compound & space group & system & measured & method & remark & result \\
\hline
Al₂AsSb & P4̄m2, #115 & - & - & DFT (PBE) & - & lowest q = 0 optical phonon frequency ν_opt (minus sign if imaginary) 58.20 cm^-1 \\
HfSi & Cmmm, #65 & keeping the TiSi lattice & - & DFT (PBE) & - & lowest q = 0 optical phonon frequency ν_opt (minus sign if imaginary) 151.7 cm^-1 \\
HfTi₂O₆ & C2, #5 & - & - & PET-OMat-S (machine-learned potential) & - & mean atomic volume 21.5 Å^3/atom \\
WSTe & Pm, #6 & uniaxially strained by -1% along [010] & - & DFT (r2SCAN) & - & average DOS within approximately ±0.4 eV of the Fermi level 0.246 states/eV per atom \\
WSiC₂ & Pm, #6 & uniaxially strained by +1% along [010] & - & DFT (PBE) & - & longest Si–neighbour distance in the first coordination sphere 1.987 Å; average lateral strain -0.275 % \\
Al2NAs & P3m1 & at 2 GPa & - & optB88-vdW & - & average DOS within approximately ±0.4 eV of the Fermi level 0.235 states/eV per atom \\
MnCoNi6 & P4/mmm & - & - & PW91 & doubtful: it includes the strain energy of another functional's geometry & ΔHf -0.05 eV per atom \\
Pb₂CGe & P3m1, #156 & - & - & PBE+D3(BJ) & - & average DOS within approximately ±0.2 eV of the Fermi level 0.312 states/eV per atom \\
GaAlSb₂ & P4̄m2, #115 & - & - & TPSS & - & lowest q = 0 optical phonon frequency ν_opt (minus sign if imaginary) 67.51 cm^-1 \\
Ca2H3PO6 & P-62m & - & - & DFT (PBEsol) & - & mean atomic volume 10.2 Å^3/atom \\
Sb₂Te₃ & - & freestanding sheet, uniaxial Δa/a0 = -0.8%, with a the shortest lattice vector & - & DFT (PBE) & - & calculated minimum direct band gap 0.856 eV \\
BaSe & Fm3̄m, #225 & keeping the BaS lattice & unstrained BaSe (Fm-3m): band gap = 3.58 eV & PBE+D4 & - & calculated VBM–CBM gap 1.70 eV \\
Sc₃AlO₆ & R3, #146 & - & - & DFT (PBEsol) & - & calculated VBM–CBM gap 4.37 eV \\
MgGeN₂ & P3m1, #156 & under 12 GPa & MgGeN2 (Pna21): band gap = 4.28 eV (film, optical transmittance) & GW (G0W0@PBE) & - & calculated VBM–CBM gap 1.90 eV \\
hcp Al & P63/mmc & +4.5% shear strain between [1-100] and [11-20] & - & EAM (force field) & - & ΔE vs. the undeformed cell 3.341 meV atom⁻¹; shear stress 1.436 GPa \\
Mn₂SeTe & P2/m, #10 & +3% uniaxial deformation along [001], cell otherwise fixed & - & hybrid DFT (HSE06) & - & total magnetic moment per atom 0.00 μB per atom \\
Li2H6SeSO10 & P1 & - & - & MACE-MPA-0 (machine-learned potential) & - & mean atomic volume 10.8 Å^3/atom \\
SnGe & F4̄3m, #216 & under 6 GPa & - & DFT (PBE) & - & mean atomic volume 27.1 Å^3/atom \\
RbSr₃AsSe₂ & P4/mmm, #123 & - & - & vdW-DF-cx & - & C33 102.4 GPa; C44 11.30 GPa; Voigt-Reuss-Hill Poisson ratio ν_VRH 0.274; longitudinal sound velocity vl (polycrystalline) 3.899 km/s; transverse wave speed cT in a polycrystalline solid 2.176 km/s; Debye temperature from elastic constants 218.6 K \\
CdGeP₂ & R3m, #160 & keeping the CdSnP₂ lattice & unstrained CdGeP2 (I-42d): band gap = 1.8 eV (0 K) & DFT (PBEsol) & - & calculated VBM–CBM gap 0.00 eV \\
Ge₂Si₃C₃Sn₂ & R3m, #160 & - & - & BLYP & doubtful: the k-mesh, or the interpolation on it, may be too coarse & average DOS within approximately ±0.2 eV of the Fermi level 0.078 states/eV per atom \\
SiGe & I-4m2 & - & Si0.5Ge0.5 (alloy, amorphous): optical gap = 1.43 eV (film, hydrogenated a-Si,Ge:H, about 50 at.% Ge, magnetron sputtered, Tauc plot) & RPBE & - & calculated VBM–CBM gap 0.60 eV \\
ScGe₂InTe₅ & P3m1, #156 & - & - & LAK & doubtful & average DOS within approximately ±0.2 eV of the Fermi level 0.098 states/eV per atom \\
WMo₃N₂ & Imm2, #44 & -1.6% (100) biaxial strain & - & DFT (PBE) & - & average DOS within approximately ±0.2 eV of the Fermi level 0.583 states/eV per atom; ΔE vs. the undeformed cell 12.99 meV atom⁻¹; average of the two in-plane principal stresses (tension taken as positive) -10.58 GPa \\
InGaAlP3 & Cm & +1.6% biaxial strain in the (100) plane & - & rev-vdW-DF2 & - & directionally averaged hole effective mass (harmonic mean) 0.229 m_e \\
RuCo₃NiSi₁₀ & Cm, #8 & uniaxially strained by +2% along [010] & - & DFT (r2SCAN) & - & mean atomic volume 13.1 Å^3/atom \\
Pb₃SnNb₂O₉ & P4/mmm, #123 & - & - & MACE-MPA-0 (machine-learned potential) & - & lowest q = 0 optical phonon frequency ν_opt (minus sign if imaginary) -66.14 cm^-1 \\
SnSiO4 & F-43m & - & - & rSCAN & doubtful & directionally averaged hole effective mass (harmonic mean) 2.551 m_e \\
BaK2S2 & P-3m1 & on the lattice of BaAg2S2 & - & DFT (LDA) & - & C11 112.8 GPa; C12 110.5 GPa; C13 112.5 GPa; C33 110.6 GPa; C44 26.73 GPa \\
SiPCl & P1, #1 & +1.6% uniaxial deformation along [001], cell otherwise fixed & - & PBEsol+D3(BJ) & - & calculated minimum direct band gap 0.806 eV \\
LaInO₃ & P3m1, #156 & - & - & rSCAN & doubtful & directionally averaged hole effective mass (harmonic mean) 1.657 m_e \\
Zn₅Se₄Te & I4̄m2, #119 & - & - & DFT (PBEsol) & - & calculated VBM–CBM gap 0.99 eV \\